formula & space group & system & functional & remark & result & measured \\
\hline
TiSn3S8 & R-3m & ε_[11-20] = +2%, uniaxial & LDA & - & E_strained − E_unstrained 1.709 meV/atom; applied uniaxial stress (σ > 0 for tension) 1.246 GPa & - \\
Li2Ag & P6/mmm & on the lattice of Li2Pt & PET-MAD-S 1.6 (machine-learned potential) & without LO-TO splitting & top zone-centre optical mode 486 1/cm & - \\
BiSb3S6 & - & two-dimensional crystal, uniaxially strained in-plane by +0.5%, normal to a shortest lattice vector & LDA & - & calculated smallest direct gap 1.435 eV & - \\
Zn2TeSe & P-4m2 & (100) in-plane biaxial strain of -1% & WC & - & calculated smallest direct gap 0.719 eV & unstrained ZnSe0.5Te0.5 (alloy, F-43m): band gap 2.3 eV \\
Rb2KCrF6 & Fm-3m & - & SevenNet-l3i5 (machine-learned potential) & - & B0 34 GPa & - \\
niobium phosphide (NbP) & I41md & - & r²SCAN & - & cell volume per atom 15.9 Å3/atom & - \\
tellurium (Te) & Pm-3m & (001) in-plane biaxial strain of -1% & WC & - & density of states within about 0.2 eV of the Fermi energy 0.538 states/eV per atom; average Fermi velocity 16.14 10⁵ m/s & - \\
zinc-blende gallium nitride & F-43m & - & LDA & without LO-TO splitting & top zone-centre optical mode 553 1/cm & highest zone-centre phonon 552 cm⁻¹ \\
InGa7Se8 & P3m1 & (0001) in-plane biaxial strain of -3% & PBE+D3(BJ) & - & ε⊥ (normal to the (0001) plane) 1.840 % & - \\
indium monoselenide (InSe) & - & two-dimensional crystal & r²SCAN & - & conduction band minimum below the vacuum level 4.26 eV & - \\
HfTiS4 & P2/m & under 4 GPa & PBE & - & calculated E_gap 0.00 eV & - \\
Ni3In2Sb2 & C2/m & biaxially strained by +3% in the (001) plane, cell otherwise fixed & PET-OMat-S (machine-learned potential) & - & E_strained − E_unstrained 18.80 meV/atom; average in-plane stress (tensile positive) 5.024 GPa & - \\